Simulation summary

According to r2SCAN+D4, C8H6I4 (P-1, triclinic) has an average volume per atom of 17 Å³ per atom. At the PBEsol level, Fr2SnH6 (P-3m1) shows an average volume per atom of 18 Å³ per atom. According to LDA, Ga1 Ti1 Zn1 Zr1 (I-4m2, tetragonal) (under biaxial strain of -2.4% in the (001) plane) has an average volume per atom of 16 Å³ per atom. According to r2SCAN+D3(BJ), Ag1 Br6 Pd1 (C2/m, monoclinic) (under biaxial strain of +1% in the (001) plane) has an average volume per atom of 29 Å³ per atom. At the r²SCAN level, Z-phase TaCrN (P4/nmm) shows an average volume per atom of 11 Å³ per atom. According to r²SCAN, N4 Ta2 V1 W1 (P3m1, trigonal) (under biaxial strain of -1.2% in the (0001) plane) has an average volume per atom of 10 Å³ per atom. According to PET-OMat-S (machine-learned potential), Hf1 Pt1 Rh1 Zn1 (I-4m2, tetragonal) has an average volume per atom of 16 Å³ per atom. At the PET-OMat-S (machine-learned potential) level, In1 La2 Mg1 Ni1 (P4/mmm, tetragonal) shows an average volume per atom of 28 Å³ per atom. According to PET-OMat-S (machine-learned potential), Fe1 O1 Se1 (P21/c, monoclinic) (under 20 GPa pressure) has an average volume per atom of 13 Å³ per atom. According to rev-vdW-DF2, Mn1 Pd1 S3 Se1 (Cm, monoclinic) has an average volume per atom of 18 Å³ per atom. At the r²SCAN level, orthorhombic SrCuO2 shows an average volume per atom of 13 Å³ per atom. At the r²SCAN level, HfNi7 (P-6m2) shows an average volume per atom of 12 Å³ per atom. According to r²SCAN, O5 Ta2 (C2/m, monoclinic) (under 6 GPa pressure) has an average volume per atom of 13 Å³ per atom. When O5 Ta2 (Pmmm) at ambient pressure is measured, the volume is 12.73 Å³/atom (diffraction). At the optB88-vdW level, Ca2ZnNSb (P21/m) (+0.5% biaxial strain in the (100) plane) shows an average volume per atom of 22 Å³ per atom. According to BEEF-vdW, Be4 Fe1 Sn1 (F-43m, cubic) has an average volume per atom of 10 Å³ per atom. According to r²SCAN, Cd2Sn3S3Se2 (R-3m) has an average volume per atom of 24 Å³ per atom. At the PBEsol level, V1 Zr8 (I4/mmm, tetragonal) (under biaxial strain of -3% in the (001) plane) shows an average volume per atom of 21 Å³ per atom. According to PBEsol+SOC, S1 Sn1 Sr3 (Pm-3m, cubic) has an average volume per atom of 35 Å³ per atom. At the HSE06 level, enargite-type Cu3PSe4 shows an average volume per atom of 21 Å³ per atom. When it is measured, the volume is 20.45 Å³/atom (diffraction). According to PBEsol, AuIn2 (Pnma) has an average volume per atom of 22 Å³ per atom. In the lab, AuIn2 (Fm-3m) shows a volume of 22.91 Å³/atom (diffraction). At the PBEsol level, hieratite (K2SiF6) shows an average volume per atom of 15 Å³ per atom. Measurements on it find a volume of 14.95 Å³/atom (298 K, diffraction). According to r²SCAN, In2 Mg1 Se2 Te2 (C2, monoclinic) (under biaxial strain of -2.4% in the (001) plane) has an average volume per atom of 32 Å³ per atom. According to r2SCAN+D3(BJ), Fe1 Pt1 Se1 (P-3m1, trigonal) has an average volume per atom of 18 Å³ per atom. At the r²SCAN level, SrLuCuS2Se (Cmcm) shows an average volume per atom of 22 Å³ per atom. At the PET-MAD-S 1.6+D3(BJ) (machine-learned potential) level, ordered Hf0.5Ti0.5S1.5Se0.5 (Cm, monoclinic) shows an average volume per atom of 21 Å³ per atom. At the LDA level, As4 In6 N1 P1 (Pm, monoclinic) shows an average volume per atom of 25 Å³ per atom. According to AM05, A15 Cr3Ge ([111] axis strained uniaxially by +1%) has an average volume per atom of 12 Å³ per atom. According to rigid-ion Morse (force field), Ca1 Ge4 O9 (C2, monoclinic) (under biaxial strain of +1% in the (010) plane) has an average volume per atom of 13 Å³ per atom. At the PBEsol level, Cd3 Se2 Sn2 Te3 (C2/m, monoclinic) (under biaxial strain of -0.75% in the (001) plane) shows an average volume per atom of 26 Å³ per atom. According to MACE-MPA-0 (machine-learned potential), Ag2CuNTe4 (I-4) has an average volume per atom of 26 Å³ per atom. According to r²SCAN, CsAuS2 (Cmcm) has an average volume per atom of 38 Å³ per atom. According to CHGNet 0.3.0 (machine-learned potential), Ag3 Ba2 Cu1 O4 (C2/m, monoclinic) has an average volume per atom of 19 Å³ per atom.